PBEsol predicts that GaSi (space group Amm2) has a ρ of 4.966 g/cm3, a mean nearest-neighbour distance of 2.522 Å, a lattice parameter along the a axis of 2.707 Å, a b-axis length of 10.21 Å, a length of lattice vector c of 9.465 Å and a Ga-site bond distance averaged over the first neighbor shell of 2.692 Å.

PBEsol+DMFT gives pyrochlore Lu₂O₇V₂ (space group Fd3̄m) (under 12 GPa pressure) a maximum long-time d-shell magnetic moment in the paramagnetic phase of 0.978 μ_B and a max. instantaneous d moment of 1.527 μ_B.

r²SCAN predicts that IrPtCuGa (space group F-43m) has a ρ of 15.92 g/cm3, a mean nearest-neighbour distance of 2.603 Å, a lattice parameter along the a axis of 6.011 Å and a Pt-site bond length averaged over the 8 nearest neighbours of 2.603 Å.

PBEsol gives 3C-AlN a volume per atom of 10 A^3/atom. In the lab, AlN (P63mc) shows a volume of 10.43 Å³/atom (diffraction).